First-principles data

BaCu₂Al(0 1 0) slab [Pmmn], 6.9 Å film by TM (remark: doubtful) -> density of states within about 0.2 eV of the Fermi level 0.805 states/eV per atom
Sc3SiSe [P21/m], (100) surface, 14.9 Å film by HSE06 -> work function 3.0 eV
Zn₆S₅Te [C2] by PET-OMAD-S (machine-learned potential) (remark: without LO-TO splitting) -> highest zone-center phonon frequency 325 cm-1
Rh₂Al₅ [P6₃/mmc], aluminum-site silicon (next to 8 Al and 4 Rh), 1 in 20 by HLE17 -> density of states within about 0.4 eV of the Fermi level 0.227 states/eV per atom
vacancy-ordered double perovskite rubidium hexabromopalladate(IV), (1 1 0) facet, 14.6 Å film by PBEsol -> surface energy 0.1 J/m2
CsRbH2Cl4 [I422], (100) surface, 14.3 Å film by HISS+SOC -> ionization energy 8.2 eV
Fe3Pt2Ni3 [P4mm] by r2SCAN -> lattice constant a 3.653 Å, lattice constant c 7.469 Å
Pt₃Ga(1 0 1) slab [I4/mcm], 6.7 Å film by rev-vdW-DF2 (remark: doubtful: it includes the strain energy of another functional's geometry) -> surface energy 1.8 J/m2
MnPtCuAl(1 1 0) slab [F-43m], 4.2 Å film by PBEsol+SOC -> largest spin moment on one atom 3.904 μB, largest orbital moment on one atom, in size 0.033 μB
Ni₆Cu₅Al(0 0 1) slab [Immm], 16.0 Å film by SevenNet-0 (machine-learned potential) -> surface energy 1.8 J/m2
InAl4Sb5 [I-4m2], neutral Sb vacancy (site 3 of 3), 30-atom cell by r2SCAN -> mean outward shift of the defect site's first shell of neighbours -0.233 Å, largest shift of a host atom 1.032 Å
Zn3AsCl3 [Pm], Sn substituting for As, 1 in 4 by r2SCAN -> lattice constant a 6.714 Å, lattice constant b 3.938 Å, lattice constant c 6.943 Å, mean distance from the doped site to its 4 nearest neighbours 2.527 Å, change in volume per atom 3.257 %
CrRh₃ [I4/mmm] by PBEsol+DMFT -> largest lasting moment of a d shell in the paramagnet 1.532 μB, largest instantaneous moment of a d shell 2.575 μB, mass enhancement of the quasiparticles 2.101
Hf₃RhCoCuAl₃ [P-6], neutral copper-on-hafnium antisite, 27-atom cell, from the pure elements by PBEsol -> formation energy 2.1 eV
Ca₂ZrO₄(1 0 0) slab [Pbam], 5.7 Å film by HISS -> electron affinity 2.8 eV
KRhSeS [C2/m] by PBEsol (remark: doubtful) -> static dielectric constant 13
MoCo3Al2 [P4/mmm], In substituting for Al, 25% In by r2SCAN -> density of states within about 0.4 eV of the Fermi level 0.596 states/eV per atom
MgCd₂Sn₂Se₅(11-20) slab [R3m], 8.1 Å film by HSE06 -> electron affinity 3.9 eV
Sr₄Pd₂Au [R-3m] by MS-PBEl -> density of states within about 0.4 eV of the Fermi level 0.550 states/eV per atom
Cr2Rh3Zn [P4/mmm], (101) surface, 5.7 Å film by vdW-DF-C09 -> work function 4.1 eV
Ni₄Al(0 0 1) slab [I4/m], 3.5 Å film by MVS -> calculated band gap 0.0 eV
C11b Ti₂Pd, palladium-site rhodium, 1 in 9 by PET-OMat-S (machine-learned potential) -> substitution energy -0.4 eV
H₆CoN₂Cl₂ [Imma], neutral nitrogen-on-chlorine antisite, 44-atom cell by PBEsol -> mean outward shift of the defect site's first shell of neighbours 0.011 Å, largest shift of a host atom 0.465 Å
ScCuGe [P-62m], (10-10) surface, 22.3 Å film by r2SCAN+SOC -> density of states within about 0.2 eV of the Fermi level 0.214 states/eV per atom
PtNi2 [I41/amd], (001) surface, 5.5 Å film by PBEsol+SOC -> surface energy 2.3 J/m2
SrMg₂Zn₂In₂ [R-3m] by PET-MAD-S 1.6 (machine-learned potential) -> lowest optical phonon at the zone centre (negative if imaginary) 45.13 cm⁻¹
post-perovskite calcium metastannate(1 1 0) slab, 9.0 Å film by mBEEF (remark: doubtful: it includes the strain energy of another functional's geometry) -> surface energy 1.6 J/m2
potassium gold(III) chloride [P2₁/c], neutral gold vacancy (site 2 of 2), 24-atom cell by AM05 -> net spin moment of the cell 1 μB, largest spin moment on one atom 0.335 μB
cubic Y2O3 [Ia-3], Ce substituting for Y (site 1 of 2), 1 in 16 by r2SCAN -> substitution energy 0.7 eV
La₂Zr₂GeO₉ [C2/m], oxygen-site phosphorus (site 3 of 7), 1 in 18 by r2SCAN -> net spin moment of the cell 1 μB, largest spin moment on one atom 0.406 μB
γ-TaNO by HISS -> calculated widest gap near the Fermi level 4.053 eV, calculated gap between filled and empty levels 4.053 eV; vs experiment: band gap 2.03 eV (powder, optical)
Hf₃CSb(1 0 0) slab [Cmcm], 5.2 Å film by MS0 -> work function 3.6 eV